compound  symmetry  case  theory  remark  result  measured
orthorhombic ordered W0.75Mo0.25Se2  Imm2  +1% (001) biaxial strain  r2SCAN+rVV10  -  hole mass (harmonic mean over directions) 0.831 m_e  -
rhombohedral AuNaC2N2  R-3  P = 7.5 GPa  DFT (r2SCAN)  -  electron effective mass 0.08 electron masses  -
monoclinic Ni2Co2GeSi3  Pm  (001) plane strained biaxially by -1.5%, remaining dimensions unchanged  vdW-DF  -  density of states within about 0.2 eV of the Fermi level 0.402 states/eV per atom; energy relative to the unstrained cell 6.459 meV/atom; mean in-plane stress, positive in tension -5.545 GPa  -
InGaScAlSe6  R3  -  DFT-PBEsol  -  density 5.365 g/cm³; mean distance to the nearest neighbour 2.571 Å; lattice constant a 6.630 Å; lattice constant c 17.81 Å; mean distance from the Se site to its 4 nearest neighbours 2.651 Å  -
MgH2  Pnma  -  GW (G₀W₀@PBE)  -  computed band gap 3.38 eV  -
wurtzite GaN  P63mc  +2% biaxial strain in the (0001) plane  DFT (r2SCAN)  -  lowest optical phonon at the zone centre (negative if imaginary) 144.5 cm⁻¹  -
trigonal AlGaNSb  P3m1  -  DFT-PBE  -  density 5.312 g/cm³; mean distance to the nearest neighbour 2.276 Å; lattice constant a 3.165 Å; lattice constant c 16.76 Å; mean distance from the N site to its 4 nearest neighbours 1.935 Å  -
orthorhombic CoMo3  Cmmm  -  DFT-PBE  -  density of states within about 0.2 eV of the Fermi level 0.707 states/eV per atom; mean Fermi velocity 4.347 10⁵ m/s  -
cubic NaKGeF6  F-43m  -0.5% (001) biaxial strain  PET-MAD-S 1.6+D3(BJ) (machine-learned potential)  -  volume 14.4 Å³ per atom  -
cubic zinc sulphide  F-43m  constrained to the ZnSe lattice  Stillinger-Weber (force field)  -  shear modulus (Hill average) 37.74 GPa; Young's modulus (Hill average) 94.80 GPa; elastic constant C11 103.7 GPa; elastic constant C12 45.31 GPa; elastic constant C44 44.83 GPa  ZnS (F-43m): Young's modulus = 74 GPa (polycrystal, CVD, treated at high temperature and pressure); unstrained ZnS (F-43m): shear modulus = 31.5 GPa (295 K, Voigt-Reuss-Hill average of measured elastic constants); unstrained ZnS (cubic, F-43m): C11 = 104.6 GPa (293 K), C12 = 67 GPa; unstrained ZnS (zinc blende, F-43m): C44 = 44.83 GPa
trigonal Be2PI  P3m1  constrained to the Be2AsI lattice  PBE+D3(BJ)  -  elastic constant C33 28.76 GPa; elastic constant C44 9.57 GPa; Poisson's ratio (Hill average) 0.184; longitudinal speed of sound in a polycrystal 4.085 km/s; transverse speed of sound in a polycrystal 2.542 km/s; elastic Debye temperature 302.1 K  -
In3GaAs2Bi2  R3m  -  DFT-PBE  -  formation energy -0.08 eV per atom  -
trigonal Ba2SiMnS6  P-3m1  -  AM05  -  largest spin moment on one atom 2.791 μB  -
Zn3As2S2Cl8  C2/m  at 1 GPa  DFT-PBEsol  -  density 3.547 g/cm³; mean distance to the nearest neighbour 2.336 Å; shortest distance from Cl to its first shell of neighbours 2.279 Å; longest distance from Cl to its first shell of neighbours 2.883 Å; change in volume -19.61 %  -
zincblende gallium phosphide  -  -  TPSS  -  volume 20.6 Å³ per atom  volume = 20.24 Å³/atom (diffraction)
tetragonal Ni2SrGe2  I4/mmm  constrained to the CaNi2Ge2 lattice  DFT-PBEsol  -  density of states within about 0.2 eV of the Fermi level 0.643 states/eV per atom  -
trigonal rubidium iron molybdate  P-3m1  uniaxial [1-100] strain of -1.5%  DFT (LDA)  -  computed band gap 0.00 eV  -
trigonal RhRu5  P-3m1  -2.4% (0001) biaxial strain  PET-OMat-S (machine-learned potential)  -  volume 13.3 Å³ per atom  -
hexagonal tungsten disulfide  P63/mmc  +3.6% (0001) biaxial strain  MS2  -  electron effective mass 0.42 electron masses  -
LiNaO  I4/mmm  -  MACE-MPA-0+D3(BJ) (machine-learned potential)  without LO-TO splitting  highest zone-center phonon 617 cm⁻¹  -
trigonal B4N3P  P3m1  -  DFT-PBEsol  -  density of states within about 0.2 eV of the Fermi level 0.079 states/eV per atom; shear modulus (Hill average) 236.7 GPa; Young's modulus (Hill average) 544.7 GPa; elastic constant C11 507.2 GPa; elastic constant C12 16.73 GPa; elastic constant C13 157.9 GPa  -
rhombohedral GaInPAs  R3m  (0001) plane strained biaxially by +1.5%, remaining dimensions unchanged  DFT-PBE  -  mean distance to the nearest neighbour 2.481 Å; shortest distance from P to its first shell of neighbours 2.394 Å; longest distance from P to its first shell of neighbours 2.582 Å  -
monoclinic BaPI  Cc  (010) plane strained biaxially by +2.4%, remaining dimensions unchanged  DFT-PBE  -  lowest optical phonon at the zone centre (negative if imaginary) 24.07 cm⁻¹  -
Ga2ScAlO6  R-3  -  WC  doubtful  hole mass (harmonic mean over directions) 2.422 m_e  -